Simulation summary

Crystal & Space group & Case & measured & Method & Remark & Volume [Å^3/atom] \\
\hline
In & I4/mmm & +1% uniaxial strain along [001] & unstrained In (I4/mmm): volume = 25.49 Å³/atom (diffraction) & PET-OMat-S (machine-learned potential) & - & 27.5 \\
FeMn$_{2}$Ti$_{3}$ & P4/mmm & - & - & DFT (PBEsol) & - & 12.6 \\
MgK$_{2}$GeSe$_{2}$S$_{2}$ & C2 & - & - & DFT (r2SCAN) & - & 25.6 \\
SnCu$_{4}$SiS$_{6}$ & Cm & ε$_{biax}$ = -3.6% in the (001) plane & - & r²SCAN+D3(BJ) & - & 17.5 \\
SnAu & I4/mmm & - & SnAu (P63/mmc): volume = 22.35 Å³/atom (diffraction) & hybrid DFT (HSE06) & - & 23.2 \\
NaBiF6 & R-3 & - & volume = 16.36 Å³/atom (diffraction) & PET-MAD-S 1.6 (machine-learned potential) & - & 15.5 \\
NbSnBa$_{2}$O$_{6}$ & Fm$\bar{3}$m & - & - & DFT (r2SCAN) & - & 14.9 \\
bismuth oxyselenide (Bi$_{2}$O$_{2}$Se) & I4/mmm & under uniaxial strain of -1% in the [100] direction & unstrained Bi2O2Se (I4/mmm): volume = 18.49 Å³/atom (diffraction) & DFT (PBEsol) & - & 18.2 \\
In2BrCl & Pm & - & - & DFT (PBEsol) & - & 29.0 \\
layered lithium niobite & - & ε$_{biax}$ = +0.8% in the (11$\bar{2}$0) plane & unstrained LiNbO2 (P63/mmc): volume = 9.66 Å³/atom (diffraction) & DFT (LDA) & - & 9.3 \\
methane (CH$_{4}$) & I$\bar{4}$3m & at 1.5 GPa & - & PET-OMat-S+D3(BJ) (machine-learned potential) & - & 7.8 \\
CuAu$_{5}$ & P$\bar{3}$m1 & - & - & DFT (PBEsol) & - & 16.2 \\
KIBr$_{2}$ & R$\bar{3}$m & - & - & PBEsol+D4 & - & 33.6 \\
strontium zincate (SrZnO$_{2}$) & R$\bar{3}$m & ε$_{biax}$ = -1.2% in the (0001) plane & unstrained SrZnO2 (Pnma): volume = 13.90 Å³/atom (diffraction) & PBEsol+D3(BJ) & - & 17.8 \\
Bi$_{2}$TeS & R3m & - & - & DFT (PBEsol) & - & 27.6 \\
Cd$_{3}$Ni$_{2}$Co & P4/mmm & - & - & DFT (r2SCAN) & - & 14.5 \\
FeInPbF$_{6}$ & P3m1 & - & - & DFT (r2SCAN) & - & 15.0 \\
wurtzite zinc telluride & P6$_{3}$mc & ε$_{biax}$ = +0.75% in the (10$\bar{1}$0) plane & unstrained ZnTe (P63mc): volume = 27.59 Å³/atom (diffraction) & DFT (PBEsol) & - & 28.2 \\
dimagnesium silicate (Mg$_{2}$SiO$_{4}$) & Cmc2$_{1}$ & - & Mg2SiO4 (Pnma): volume = 10.31 Å³/atom (77 K, diffraction) & MS1 & - & 8.8 \\
Zn$_{5}$MgO$_{6}$ & P$\bar{3}$m1 & under uniaxial strain of -0.5% in the [0001] direction & - & rigid-ion Morse (force field) & - & 9.1 \\
zinc-blende gallium(III) arsenide & F$\bar{4}$3m & under uniaxial strain of +1.2% in the [111] direction & unstrained GaAs (F-43m): volume = 22.59 Å³/atom (diffraction) & SG4 & - & 22.7 \\
In$_{4}$Te$_{3}$S & Pm & - & - & PET-MAD-S 1.6 (machine-learned potential) & doubtful: it relaxed to a cell whose proportions differ from the given one's by over 8% & 30.9 \\
ScAl4Sb5 & I-4 & - & - & DFT (LDA) & - & 29.9 \\
CuPt$_{4}$ & I4/mmm & - & - & r²SCAN+SOC & - & 14.6 \\